Calculated properties

formula	symmetry	system	experiment	theory	remark	result
Mg₂Zn₂SSe₃	#160	cell parameters taken from Cd₂Zn₂SSe₃	-	DFT (PBEsol)	-	lowest Γ-point phonon frequency excluding acoustic modes (imaginary reported as negative) 41.44 cm^-1
rhombohedral boron nitride	-	-	BN (cubic, F-43m): refractive index 2.12; BN (hexagonal, P63/mmc): exciton binding energy 150 meV (approximate)	HSE06+BSE	-	exciton binding energy (lowest direct state) 0.833 eV; lowest bright exciton energy 5.175 eV; refractive index at λ = 589 nm from the Bethe–Salpeter equation 2.208
BeCd₂HgSe₄	#25	-	-	DFT (PBEsol)	without LO-TO splitting	highest phonon wavenumber at q = 0 (without LO–TO splitting) 471 cm^-1
RbNa₂SbO₄	#121	-	-	r²SCAN+D3(BJ)	-	mean atomic volume 16.6 Å3/atom
YLu₃Zn₂In₂	#107	-	-	hybrid DFT (HSE06)	-	isotropic aggregate VP 3.660 km/s; polycrystalline transverse sound velocity 2.100 km/s; Debye characteristic temperature from elastic data 242.0 K
Co₂Ga₂Ge	#164	-	-	DFT-LDA	-	formation energy -0.37 eV per atom
Mn₂N (dimanganese nitride)	#194	(0001) plane strained biaxially by +3.6%, remaining dimensions unchanged	-	DFT (PBEsol)	-	average DOS within approximately ±0.2 eV of the Fermi level 0.874 states/eV per atom; energy relative to the unstrained structure 49.80 meV/atom; average in-plane stress (tensile positive) 24.12 GPa
cubic diamond (carbon)	-	biaxial ε∥ = +3%, (110) plane	unstrained C (Fd-3m): volume 5.67 Å³/atom (323 K, diffraction)	DFT (PBEsol)	-	mean atomic volume 5.9 Å3/atom
Sc₄In₂YN₇	#160	-	-	hybrid DFT (HSE06)	-	theoretical minimum direct band gap 2.465 eV
yavapaiite-type BaGeP₂O₈	-	-	volume 12.95 Å³/atom (293 K, diffraction)	HISS+SOC	-	mean atomic volume 13.0 Å3/atom
HfCo₂Ag	#123	-	-	DFT (PBEsol)	-	formation energy -0.08 eV per atom
AgCuHgGeSe₄	#82	-	-	hybrid DFT (HSE06)	-	theoretical minimum direct band gap 0.399 eV; reciprocal of the direction-averaged inverse hole effective mass 0.132 m₀